Computed values

M'-YTaO<sub>4</sub>(010) (No. 13), 10.8 Å film | PW91 | EA: 3.30 eV
NiAs-type MgTe (P63/mmc), (10-10) surface, 7.2 Å film | PBE+D4 | EA: 4.05 eV
GeSi<sub>5</sub>(100) (No. 119), 5.8 Å film, hydrogen-capped | r2SCAN | EA: 3.25 eV
WS2 (P63/mmc), sheet, 3 layers | LDA | EA: 4.27 eV; vs observed: WS2 (R3m): electron affinity = 3.62 eV (film, 1 layer, inverse photoemission with UPS)
Al<sub>2</sub>O<sub>3</sub>(11-20) (No. 160), 6.0 Å film | AM05 | EA: 2.72 eV; vs observed: Al2O3 (phase not stated): electron affinity = 1 eV
InAlP2 (R3m), (11-20) surface, 9.9 Å film | PBE | EA: 4.20 eV
zinc-blende ZnSe (F-43m), (110) surface, 12.2 Å film | PBE | EA: 4.05 eV; vs observed: electron affinity = 4.12 eV ((110) face, photoemission ionisation energy minus band gap)
CsReN<sub>2</sub>F<sub>2</sub>(001) (No. 15), 9.2 Å film | PBEsol | EA: 3.62 eV
TaSiC<sub>2</sub>(11-20) (No. 156), 8.0 Å film | r2SCAN | EA: 4.10 eV
RbInTe2, (101) film, about 8 Å thick, with Au for the outermost Rb | HSEsol | EA: 3.94 eV
LiNbS<sub>3</sub>(11-20) (No. 161), 12.6 Å film | PBE | EA: 5.15 eV
SnSSe (No. 156), nanosheet, 2 layers | LDA (remark: doubtful) | EA: 5.72 eV
MgPbO<sub>3</sub>(11-20) (No. 161), 10.8 Å film | LDA | EA: 6.54 eV
In<sub>2</sub>PBr(100) (No. 31), 8.3 Å film | RPBE | EA: 4.23 eV
ordered In<sub>0.5</sub>Ga<sub>0.5</sub>S (No. 160), nanosheet, 3 layers | PBE+D3(BJ) (remark: doubtful) | EA: 4.26 eV
Si<sub>3</sub>Ge<sub>2</sub>Sn(11-20) (No. 156), 6.0 Å film, hydrogen-capped | HSE03 | EA: 3.10 eV
Pb2MgSeTe2 (I4mm), (110) surface, 9.4 Å film | PBE | EA: 3.77 eV
beta-Si<sub>3</sub>N<sub>4</sub>(0001), 4.4 Å film | PBEsol | EA: 4.59 eV; vs observed: Si3N4 (amorphous): electron affinity = 2 eV
ordered Hf<sub>0.5</sub>Zr<sub>0.5</sub>PI<sub>0.5</sub>Cl<sub>0.5</sub>, nanosheet | r2SCAN | EA: 4.44 eV
LaI<sub>3</sub> (No. 148), nanosheet, 1 layer | PBE+D3(BJ) | EA: 3.64 eV
β-Ge<sub>3</sub>N<sub>4</sub>(0001), 6.2 Å film | BLYP | EA: 5.06 eV
InGaSe2 (P-3m1), sheet, 1 layer | PBEsol+D3(BJ) (remark: doubtful) | EA: 4.53 eV
Li<sub>2</sub>NbBiO<sub>6</sub>(11-20) (No. 148), 5.2 Å film | PBEsol | EA: 5.61 eV
rock-salt NaBr(001), 6.0 Å film | LDA+SOC | EA: 2.67 eV; vs observed: NaBr (Fm-3m): electron affinity = 0.4 eV (experimental parameter quoted from the review by Poole et al.)
ordered Cd<sub>0.2</sub>Zn<sub>0.8</sub>Se(100) (No. 119), 8.2 Å film | PBE | EA: 4.05 eV
NaO<sub>3</sub>Cl(001) (No. 11), 6.2 Å film | vdW-DF-C09 | EA: 1.66 eV
Sr<sub>2</sub>N(11-20) (No. 166), 7.6 Å film | PBE | EA: 1.80 eV
As2Te3 (C2/m), sheet, 3 layers | r2SCAN+D3(BJ) | EA: 4.26 eV
CdCl2 (Pnnm), (001) surface, 7.8 Å film | LDA | EA: 5.26 eV
In<sub>2</sub>GaN<sub>2</sub>As(11-20) (No. 156), 5.4 Å film | PBE+D3(BJ) | EA: 4.45 eV
stishovite (SiO2) (P42/mnm), (100) surface, 6.4 Å film | MS2 | EA: 4.00 eV; vs observed: SiO2 (phase not stated): electron affinity = 0.9 eV
GaTe (No. 160), nanosheet, 3 layers | PBE+D3(BJ) (remark: doubtful) | EA: 4.11 eV